Simulation summary

## CaF2-type PtAl2
EAM (force field) results
volume: 16.9 Å³ per atom
measured: volume = 17.20 Å³/atom (diffraction)